First-principles data

alpha-Ta2C, -1% biaxial strain parallel to (0001) / PBEsol / lattice constant a: 3.066 Å / lattice constant c: 4.952 Å / density: 15.40 g/cm³ / mean distance to the nearest neighbour: 2.171 Å / shortest distance from Ta to its first shell of neighbours: 2.171 Å / longest distance from Ta to its first shell of neighbours: 2.171 Å; vs measured: unstrained Ta2C (P-3m1): a = 3.097, c = 4.94 Å, density 15.1 g/cm³ (298 K)
ordered Co2Hf0.5Zr0.5Si2 (No. 12), -2.4% biaxial strain parallel to (001) / PBEsol / lattice constant a: 10.02 Å / lattice constant b: 3.616 Å / lattice constant c: 7.521 Å / density: 8.034 g/cm³ / mean distance to the nearest neighbour: 2.316 Å / shortest distance from Hf to its first shell of neighbours: 2.821 Å
Si2N2O (No. 36), +1.2% strain applied along the [010] axis / PBE / lattice constant a: 8.937 Å / lattice constant b: 5.615 Å / lattice constant c: 4.891 Å / density: 2.712 g/cm³ / mean distance to the nearest neighbour: 1.677 Å / shortest distance from N to its first shell of neighbours: 1.734 Å; vs measured: Si2N2O (Cmc21): a = 8.871, b = 5.491, c = 4.85 Å (diffraction, on the paper's own axes); unstrained Si2N2O (sinoite, Cmc21): density 2.84 g/cm³
delta-MoN (No. 186), -1% strain applied along the [0001] axis / PBE / lattice constant a: 5.757 Å / lattice constant c: 5.609 Å / density: 9.074 g/cm³ / mean distance to the nearest neighbour: 2.143 Å / shortest distance from Mo to its first shell of neighbours: 2.131 Å / longest distance from Mo to its first shell of neighbours: 2.216 Å; vs measured: unstrained MoN (hexagonal, P63mc): a = 5.725, c = 5.608 Å (superstructure cell with doubled axes); unstrained MoN (phase not stated): density 9180 kg/m³, or 9.18 g/cm³
CoNiSi2 (No. 25) / PBE / lattice constant a: 2.907 Å / lattice constant b: 3.320 Å / lattice constant c: 4.747 Å / density: 6.299 g/cm³ / mean distance to the nearest neighbour: 2.356 Å
orthorhombic tridymite (SiO2) (No. 20), -0.8% biaxial strain parallel to (100) / PBEsol / lattice constant a: 4.977 Å / lattice constant b: 8.804 Å / lattice constant c: 8.251 Å / density: 2.207 g/cm³ / mean distance to the nearest neighbour: 1.614 Å / shortest distance from Si to its first shell of neighbours: 1.609 Å; vs measured: SiO2 (C2221): a = 5.034, b = 8.755, c = 8.212 Å (diffraction, on the paper's own axes); unstrained SiO2 (α-tridymite, C2221): density 2.26 g/cm³
TiSi2-type TiGe2, +0.75% strain applied along the [010] axis / PBEsol / lattice constant a: 4.989 Å / lattice constant b: 8.591 Å / lattice constant c: 8.729 Å / density: 6.857 g/cm³ / mean distance to the nearest neighbour: 2.610 Å / shortest distance from Ge to its first shell of neighbours: 2.610 Å; vs measured: TiGe2 (Fddd): a = 8.611, b = 5.031, c = 8.789 Å (powder XRD, on the paper's own axes); unstrained TiGe2 (TiSi2 type, Fddd): density 6.69 g/cm³ (X-ray)
W2IrAg (Pmm2), at 3 GPa / PBE / lattice constant a: 2.774 Å / lattice constant b: 4.519 Å / lattice constant c: 4.947 Å / density: 17.88 g/cm³ / mean distance to the nearest neighbour: 2.771 Å / shortest distance from Ir to its first shell of neighbours: 2.774 Å
Ge7Si3 (R3m), +1.5% biaxial strain in the (0001) plane / PBEsol / lattice constant a: 4.024 Å / lattice constant c: 48.27 Å / density: 4.363 g/cm³ / mean distance to the nearest neighbour: 2.429 Å / shortest distance from Si to its first shell of neighbours: 2.405 Å / longest distance from Si to its first shell of neighbours: 2.445 Å
CsSrBr3 (P1), at 4 GPa / PBE / lattice constant a: 5.708 Å / lattice constant b: 5.708 Å / lattice constant c: 5.708 Å / density: 4.109 g/cm³ / mean distance to the nearest neighbour: 3.086 Å / shortest distance from Sr to its first shell of neighbours: 2.854 Å
ordered Hf0.5Ti0.5Si (No. 31), -1.5% biaxial strain parallel to (001) / PBE / lattice constant a: 3.660 Å / lattice constant b: 6.614 Å / lattice constant c: 5.185 Å / density: 7.475 g/cm³ / mean distance to the nearest neighbour: 2.515 Å / shortest distance from Ti to its first shell of neighbours: 2.552 Å
2H-PbI2 (P-3m1) / PBE+D3(BJ) / lattice constant a: 4.559 Å / lattice constant c: 6.973 Å / density: 6.100 g/cm³ / mean distance to the nearest neighbour: 3.240 Å / shortest distance from I to its first shell of neighbours: 3.240 Å / longest distance from I to its first shell of neighbours: 3.240 Å; vs measured: a = 4.54 Å, density 6160 kg/m³ (hexagonal, 298 K)